CaCl2-type calcium bromide in Pnnm, under uniaxial strain of -1% in the [010] direction by PBEsol (remark: without LO-TO splitting) → highest-frequency Γ mode without LO–TO splitting 213 1/cm
cubic Al₇Ni₃ in Im3̄m by EAM (force field) (remark: without LO-TO splitting) → highest-frequency Γ mode without LO–TO splitting 323 1/cm
Ga2AlAsSb2 in P3m1 by PBEsol (remark: without LO-TO splitting) → highest-frequency Γ mode without LO–TO splitting 317 1/cm
tetragonal PtTaGe in P4/nmm by MACE-MPA-0 (machine-learned potential) (remark: without LO-TO splitting) → highest-frequency Γ mode without LO–TO splitting 215 1/cm
monoclinic gallium(III) sulfide in Cc by PBE (remark: without LO-TO splitting) → highest-frequency Γ mode without LO–TO splitting 384 1/cm; vs experimental value: highest zone-centre phonon = 411 cm⁻¹ (powder, infrared spectroscopy)
cubic Lu₄As₃P in Pm3̄m by PET-MAD-S 1.6 (machine-learned potential) (remark: without LO-TO splitting) → highest-frequency Γ mode without LO–TO splitting 247 1/cm
orthorhombic boron nitride in Fmm2, under 3 GPa by rev-vdW-DF2 (remark: without LO-TO splitting) → highest-frequency Γ mode without LO–TO splitting 1356 1/cm; vs experimental value: BN (hexagonal, AA' stacking, P63/mmc) at ambient pressure: highest zone-centre phonon = 1366 cm⁻¹ (Raman spectroscopy)
ZnCl2 in Pna21 by PBE+D3(BJ) (remark: without LO-TO splitting) → highest-frequency Γ mode without LO–TO splitting 304 1/cm
Sb₂SeTe₂, two-dimensional crystal, in-plane εxx = εyy = +1% by SevenNet-l3i5 (machine-learned potential) (remark: without LO-TO splitting) → highest-frequency Γ mode without LO–TO splitting 172 1/cm
rhombohedral SiGe in R3m, ε_biax = +0.8% in the (0001) plane by GFN1-xTB (tight binding) (remark: without LO-TO splitting) → highest-frequency Γ mode without LO–TO splitting 398 1/cm; vs experimental value: Si0.5Ge0.5 (diamond-type random alloy, Fd-3m): highest zone-centre phonon = 490 cm⁻¹ (film, 300 K, Raman scattering)
chalcopyrite ZnGeAs2 in I-42d by CHGNet 0.3.0 (machine-learned potential) (remark: without LO-TO splitting) → highest-frequency Γ mode without LO–TO splitting 166 1/cm; vs experimental value: highest zone-centre phonon = 276 cm⁻¹ (room-temperature micro-Raman)
2H-tungsten ditelluride, under uniaxial strain of +0.75% in the [11̄00] direction by rVV10 (remark: without LO-TO splitting) → highest-frequency Γ mode without LO–TO splitting 230 1/cm